DFT results

post-perovskite magnesium metagermanate (Cmcm), (001) biaxial strain, ε = +1% / MN15 / calculated smallest valence-to-conduction band gap at the same k-point: 6.922 eV [experiment: unstrained MgGeO3 (Pbca): optical gap 5.68 eV (polycrystal, 295 K, diffuse reflectance)]
monoclinic HfZrAg$_{8}$ (C2/m), +1.2% [100] uniaxial strain / r²SCAN / a-axis lattice constant: 5.177 Å / b lattice parameter: 14.59 Å / unit cell dimension c: 5.136 Å / calculated density: 10.40 g/cm³ / average distance from each atom to its closest neighbor: 2.882 Å / shortest center-to-vertex distance in the Zr coordination polyhedron: 2.915 Å
In2S2Se (R-3m), on the lattice of Sb2S2Se / LDA (remark: doubtful: it relaxed to a cell whose proportions differ from the given one's by over 8%) / incompressibility: 22 GPa
tetragonal Lu$_{4}$ZrAg$_{5}$ (P4/mmm) / HSE / average volume per atom: 22 Å³/atom
Y3PdMg2 (P4/mmm) / PET-OMat-S (machine-learned potential) / G$_{VRH}$: 20.99 GPa / E$_{VRH}$: 55.27 GPa / elastic constant C$_{11}$: 78.30 GPa / elastic constant C$_{12}$: 42.27 GPa / elastic constant C$_{13}$: 42.39 GPa / elastic constant C$_{33}$: 52.58 GPa
Mg2HfAsO6 (R3) / AM05 (remark: doubtful: the average over energy may be far from the value at the Fermi level itself, and can even change the other way) / N(E) within ~0.2 eV of E$_{F}$: 0.359 states/eV per atom
Na2ScBiSe2S2 (P2/m) / HSE / calculated bandgap: 2.4 eV
orthorhombic Ag$_{2}$SiSeTe$_{2}$ (Cmc2$_{1}$) / r²SCAN / calculated smallest valence-to-conduction band gap at the same k-point: 0.959 eV